Computed values

Formula	Symmetry	Case	Method	Remark	Volume [Å³/atom]	experiment
ordered W0.25Mo0.75C	#187	-	r2SCAN	-	10.4	-
La2AsTe	C2/m	-	N12	-	30.6	-
Al2Cu2PdPtTi2	#115	-	r2SCAN	-	14.3	-
GaOSr3	#221	-	vdW-DF3-opt2	-	26.3	-
Co2GaLiO4	#121	-	HISS	not the ground state	11.3	-
AsB2P	#115	at a pressure of 16 GPa	GFN1-xTB (tight binding)	-	11.5	-
AlIn2LuS6	#146	-	r2SCAN+SOC	-	21.3	-
In2AlBSb4	P-42m	-	PBEsol	-	28.4	-
Mn2O6Zr	#162	at a pressure of 10 GPa	MACE-MPA-0 (machine-learned potential)	not the ground state	10.4	-
ε-hafnium dihydride	#139	-	LDA	-	8.3	volume = 8.77 Å³/atom (diffraction)
KLaO2	#166	at a pressure of 7.5 GPa	AM05	-	16.8	KLaO2 (R-3m) at ambient pressure: volume = 18.49 Å³/atom (diffraction)
AsPdTi	#189	-	HSE06	doubtful	15.8	-
CGe5Si6	#5	-	HISS+SOC	-	18.7	-
CoSn2	Fm-3m	-0.5% biaxial strain in the (001) plane	WC	-	19.0	unstrained CoSn2 (I4/mcm): volume = 18.42 Å³/atom (diffraction)
Se2Te	#166	uniaxially strained by +0.5% along [1-100]	LDA	-	26.7	-
LuInSe2	R3m	-	PBEsol	-	26.3	-